compound, symmetry, system, lab value, method, remark, result
MgAl3GeN5, "P2_1, #4", -, -, r2SCAN meta-GGA, -, energy above competing phases 22 meV/atom
Ba2CuTe3, "Pnma, #62", -, -, r2SCAN meta-GGA, -, formation energy -1.38 eV/atom
CuAuCdO, P4/nmm, -, -, "PET-MAD, harmonic, on a structure that the potential relaxed and DFT didn't", -, "lowest optical phonon at Γ (negative if imaginary) by a learned potential 6 cm⁻¹; highest phonon at Γ without the LO shift by a learned potential 429 cm⁻¹; lowest phonon among the waves that double the cell (negative if imaginary) by a learned potential -23 cm⁻¹; most imaginary phonon (negative, or 0 if there is none) by a learned potential -23 cm⁻¹; top of the phonon spectrum by a learned potential 488 cm⁻¹"
ordered Fe5Ge1.5Si1.5, "P-62m, #189", -, -, r2SCAN meta-GGA, -, calculated band gap 0.00 eV
Mg17Mn3V5O25, "Cm, #8", -, -, r2SCAN+U, -, density 4.24 g/cm³; energy above competing phases 28 meV/atom
NiAl2GeO6, R3, (10-14) surface, -, r2SCAN meta-GGA, may be polar, surface energy 1.90 J/m2
MgF2, "P-6m2, #187", -, "MgF2 (P42/mnm): density = 3.18 g/cm³ (Irtran-1), cohesive energy = 5.08 eV per atom", r2SCAN meta-GGA, -, density 2.67 g/cm³; energy above competing phases 228 meV/atom; cohesive energy 4.76 eV/atom
Sr2AgGe, "Amm2, #38", -, -, r2SCAN+rVV10, -, bulk modulus 36 GPa
GeNCl, "Pca2_1, #29", spin-paired calculation, -, r2SCAN+rVV10, -, volume 19.5 Å³/atom
La2Mg3N4, "C2/m, #12", -, -, r2SCAN meta-GGA, -, calculated band gap 1.60 eV
ScOBr, "R-3m, #166", -, -, HSE06 hybrid DFT, -, calculated least direct gap 4.89 eV
MgGeO3, C2/m, -, "MgGeO3 (Pbca): optical gap = 5.68 eV (polycrystal, 295 K, diffuse reflectance)", DD-RSH-CAM with spin-orbit coupling, -, calculated band gap 7.31 eV